First-principles data

Within r²SCAN, LaNiRuSn2 [I-4m2] is found to have a resistivity at 300 K of 42 μΩ cm. Within GGA-PBEsol, tetragonal LaPt2ScZn [I-4m2] (lattice parameters set to SrScPt2Zn values) is found to have a resistivity at 300 K of 56 μΩ cm. tetragonal BaPdTe2 [I-4m2] was studied in GGA-PBEsol, where its resistivity at 300 K equals 97 μΩ cm. CdZrAg [P63/mmc] was studied in r²SCAN, where its resistivity at 300 K equals 34 μΩ cm. Within GGA-PBEsol, HfZr4Cu [P4/mmm] is found to have a resistivity at 300 K of 74 μΩ cm. Ti3AlC2 [P63/mmc] was studied in GGA-PBEsol, where its resistivity at 300 K equals 16 μΩ cm. In the lab, it shows a resistivity of 39 μΩ cm (295 K). tetragonal Au2BaY [P4/mmm] (lattice parameters set to BaCaAu2 values) was studied in r²SCAN, where its resistivity at 300 K equals 30 μΩ cm. tetragonal CaCu2ScTa [I-4m2] was studied in r²SCAN, where its resistivity at 300 K equals 163 μΩ cm. hexagonal HfNiP [P6_3/mmc] was studied in r²SCAN, where its resistivity at 300 K equals 30 μΩ cm. Within GGA-PBEsol, hcp palladium is found to have a resistivity at 300 K of 14 μΩ cm. Experiment gives Pd (fcc, Fm-3m) a resistivity of 10.2 μΩ cm (298 K). Within GGA-PBEsol, BaCaCuGe [R3m] is found to have a resistivity at 300 K of 94 μΩ cm. RuIr2 [I4/mmm] (on the lattice of RuPt2) was studied in r²SCAN, where its resistivity at 300 K equals 10 μΩ cm. Within GGA-PBEsol, BaSr [Pmmn] (remark: doubtful) is found to have a resistivity at 300 K of 113 μΩ cm. hexagonal Ba3Sr [P-6m2] was studied in GGA-PBEsol (remark: doubtful), where its resistivity at 300 K equals 109 μΩ cm. Within GGA-PBEsol, Sc2Al3Ge [R-3m] is found to have a resistivity at 300 K of 18 μΩ cm. Within r²SCAN, cubic LaMg4Y [F-43m] is found to have a resistivity at 300 K of 68 μΩ cm.